Simulation summary

At the PET-MAD-S 1.6+D3(BJ) (machine-learned potential) level, cubic Ba2ZrSnO6 (#225) (external pressure of 2 GPa) shows a mean atomic volume of 14 Å^3/atom.
At the r2SCAN+SOC level, orthorhombic Sc4As3S (#65) shows a mean atomic volume of 20 Å^3/atom.
At the SevenNet-0 (machine-learned potential) level, zinc-blende Si0.5Ge0.5 shows a mean atomic volume of 22 Å^3/atom.
According to PET-OMat-S (machine-learned potential), rhombohedral ordered CdS0.4Se0.6 (#160) (-1% equibiaxial strain in (0001)) has a mean atomic volume of 28 Å^3/atom.
According to r2SCAN+SOC, tetragonal Zr3NbN4 (#139) has a mean atomic volume of 12 Å^3/atom.
At the r2SCAN+D3(BJ) level, monoclinic TiV2SnS8 (#10) shows a mean atomic volume of 19 Å^3/atom.
According to PBEsol, rhombohedral Al7As5Sb2 (#160) (external pressure of 6 GPa) has a mean atomic volume of 23 Å^3/atom.
According to HSE06, IrCu2Al3 (Cmmm) has a mean atomic volume of 13 Å^3/atom.
According to optB88-vdW, Sr2InSbO6 (C2/m) has a mean atomic volume of 14 Å^3/atom.
At the SCAN+rVV10 level, hexagonal BaHfAu2Ga2 (#187) shows a mean atomic volume of 22 Å^3/atom.
According to PBEsol, Ti6GaC (R-3) has a mean atomic volume of 15 Å^3/atom.
At the mBEEF level, rhombohedral La2Ge2Se (#166) (external pressure of 2 GPa) shows a mean atomic volume of 25 Å^3/atom.
According to r2SCAN+D3(BJ)+SOC, orthorhombic Hf2TaSn (#40) has a mean atomic volume of 20 Å^3/atom.
At the PET-MAD-S 1.6+D3(BJ) (machine-learned potential) level, triclinic HgGaBr4 (#2) (external pressure of 1.5 GPa) shows a mean atomic volume of 29 Å^3/atom.
At the PET-OMat-S (machine-learned potential) level, wurtzite CdTe (#186) shows a mean atomic volume of 36 Å^3/atom. In experiments on CdTe (F-43m), the volume is 34.01 Å³/atom (diffraction).
According to LDA, orthorhombic SnTi2O (#65) has a mean atomic volume of 15 Å^3/atom.